Calculations on ZnSiPSb (space group Cc) (+0.75% biaxial strain in the (001) plane) with r²SCAN (remark: doubtful) yield a static dielectric constant of 13.7.
Calculations on CdF<sub>6</sub>MgRb<sub>2</sub> (space group Fm-3m) with DSH yield a computed band gap of 10.83 eV.
With SOGGA, we obtain for Ruddlesden-Popper Ba2ZrO4 (space group I4/mmm) (at 12 GPa) a volume of 15.2 Å³ per atom. As measured, Ba2ZrO4 (I4/mmm) at ambient pressure has a volume of 17.16 Å³/atom (diffraction).
Calculations on CuF3 (space group R-3c) with r²SCAN yield a lowest optical phonon at the zone centre (negative if imaginary) of 100.1 cm⁻¹.
Calculations on Ag<sub>4</sub>BiSn (space group F-43m) with HSE06 yield a density of states within about 0.2 eV of the Fermi level of 0.424 states/eV per atom.
With r²SCAN+D3(BJ), we obtain for Se<sub>3</sub>Sn<sub>2</sub> (space group C2/m) a lattice constant a of 6.922 Å, a lattice constant b of 3.990 Å, a lattice constant c of 9.689 Å, a density of 6.059 g/cm³, a mean distance to the nearest neighbour of 2.774 Å and a mean distance from Se to its 3 nearest neighbours of 2.799 Å.
With GGA-PBEsol, we obtain for HgMgP<sub>4</sub>Si<sub>2</sub> (space group I-4) an electron effective mass of 0.26 electron masses.
Calculations on CsIrO<sub>2</sub> (space group P-3m1) with RS-DDH yield a computed band gap of 2.47 eV.
Calculations on Na<sub>7</sub>O<sub>6</sub>Ta (space group R3) with RPA@r²SCAN yield a formation energy of -1.98 eV per atom.
Calculations on CN<sub>2</sub>NbTa<sub>2</sub> (space group Pm) with MACE-MPA-0 (machine-learned potential) yield a volume of 11.7 Å³ per atom.
With LDA, we obtain for Hf<sub>2</sub>MgNSc (space group P4/mmm) a formation energy of -0.90 eV per atom.
Calculations on GaIn2BAs4 (space group P3m1) with GGA-PBEsol yield a bulk modulus of 66 GPa.
With HSE06, we obtain for AlB5P5As (space group Pm) (+1% uniaxial strain along [010]) a computed smallest direct gap of 0.888 eV.
With r²SCAN, we obtain for AlInPSb (space group Pmm2) (at 1 GPa) a volume of 26.8 Å³ per atom.
Calculations on 10H-CSi (space group P3m1) with LDA yield a computed smallest direct gap of 3.074 eV. Measurements on CSi (3C, F-43m) find a smallest direct gap of 5.8 eV (X5v-X1c critical point transition, assigned with band calculation, reflectivity).
Calculations on AlAu<sub>2</sub>Cu<sub>9</sub> (space group P-3m1) with EAM (force field) yield a shear modulus (Hill average) of 21.22 GPa, a Young's modulus (Hill average) of 59.46 GPa, a highest zone-centre vibration of the computed cell of 284.5 cm⁻¹, an energy of mixing from AuCu3 and AlCu3 in the Pm-3m structure of -1.252 meV/atom, a Poisson's ratio (Hill average) of 0.401 and a longitudinal speed of sound in a polycrystal of 3.515 km/s.
With r²SCAN, we obtain for PtTiZn (space group P-3m1) a density of 11.19 g/cm³, a mean distance to the nearest neighbour of 2.614 Å, a lattice constant a of 4.419 Å, a lattice constant c of 5.409 Å and a mean distance from the Pt site to its 14 nearest neighbours of 2.946 Å.
Calculations on Pt<sub>5</sub>W (space group P-62m) with EAM (force field) yield a lowest optical phonon at the zone centre (negative if imaginary) of 51.73 cm⁻¹.
Calculations on GaB2Sb3 (space group Imm2) with r²SCAN yield a formation energy of 0.24 eV per atom.
With MACE-MPA-0 (machine-learned potential), we obtain for Cr<sub>3</sub>V (space group Immm) a formation energy of -0.03 eV per atom.
Calculations on O<sub>3</sub>SnSr (space group Cmcm) (-1.6% uniaxial strain along [100]) with r²SCAN yield a lowest optical phonon at the zone centre (negative if imaginary) of 94.74 cm⁻¹, a mean electronic relative permittivity of 3.908 and a long-wavelength refractive index (mean over directions) of 1.977.
Calculations on O<sub>6</sub>ScSn<sub>2</sub>Ta (space group Amm2) with PET-MAD-S 1.6+D3(BJ) (machine-learned potential) yield a bulk modulus of 107 GPa.
With LDA, we obtain for cubic CaSiO3 perovskite (space group Pm-3m) (+3% biaxial strain in the (110) plane) a volume of 9.3 Å³ per atom. Experimentally, unstrained CaSiO3 (P-1) has a volume of 12.18 Å³/atom (diffraction).
Calculations on InLiSSe (space group I2<sub>1</sub>2<sub>1</sub>2<sub>1</sub>) with HSE06 yield a volume of 24.5 Å³ per atom.